| Formula | Symmetry | Case | Method | Remark | Result | observed |
|---|---|---|---|---|---|---|
| KRbWCl6 | F-43m, cubic | - | PET-MAD-S 1.6 (machine-learned potential) | - | cell volume per atom 26.4 Å^3/atom | - |
| TiMoSi4 | F222, orthorhombic | - | GGA-PBE | - | unit-cell parameter a 4.693 Å; unit cell dimension b 8.281 Å; unit-cell parameter c 8.583 Å; theoretical density 5.101 g/cc; average nearest-neighbor distance ⟨d_NN⟩ 2.522 Å; minimum distance between any two atoms 2.500 Å | - |
| wolframite-type manganese molybdate | P2/c, monoclinic | Ga_Mn defect, 1/4 substitution | GGA-PBEsol | not the ground state | net spin magnetic moment per cell 14 μ_B; largest local magnetic moment (spin contribution) 3.646 μ_B | - |
| fcc indium | - | (001)-oriented surface, thickness t = 7.2 Å | GGA-PBEsol | - | computed electronic band gap 0.00 eV | bulk In (I4/mmm): band gap 0 eV (a metal, no gap) |
| LiAg2Ge | Fm-3m, cubic | (110)-oriented surface, thickness t = 11.4 Å | GGA-PBEsol | doubtful: it includes the strain energy of another functional's geometry | surface energy σ 0.83 J m-2 | - |
| GaAl4PSb4 | R3m, rhombohedral | - | MACE-MPA-0+D3(BJ) (machine-learned potential) | - | bulk elastic modulus 64 GPa | - |
| ordered Sn0.2Si0.8C | P3m1, trigonal | neutral V_Si defect (site 1 of 4), supercell of 30 atoms | GGA-PBEsol | doubtful: the moment doesn't fit the electron count, so bands are partly filled on this k-mesh | computed widest gap in the density of states around E_F 0.625 eV; computed energy separation between the highest filled and lowest empty states 0.000 eV | - |
| In2AlPAs2 | Imm2, orthorhombic | (010)-oriented surface, thickness t = 6.2 Å | GGA-PBEsol | - | ionisation energy 5.06 eV | - |
| ordered Ge0.5Si0.5O2 | Cmmm, orthorhombic | (100)-oriented surface, thickness t = 9.2 Å | r2SCAN+D3(BJ)-ATM | - | surface energy σ 1.64 J m-2 | - |
| iridium | - | neutral Ir_i defect, supercell of 27 atoms | GGA-PBEsol | - | density of states N(E) averaged over approximately E_F ± 0.4 eV 0.902 states/eV per atom | - |
| ordered ZnS0.2Te0.8 | R3m, rhombohedral | Sb_Zn defect (site 2 of 5), 1/20 substitution | GGA-PBEsol | doubtful: the moment doesn't fit the electron count, so bands are partly filled on this k-mesh | computed widest gap in the density of states around E_F 0.565 eV; computed energy separation between the highest filled and lowest empty states 0.000 eV | - |
| ordered Ge0.8Si0.2 | C2/m, monoclinic | Al_Ge defect (site 2 of 4), 1/24 substitution | rev-vdW-DF2 | doubtful | energy of substitution 0.05 eV | - |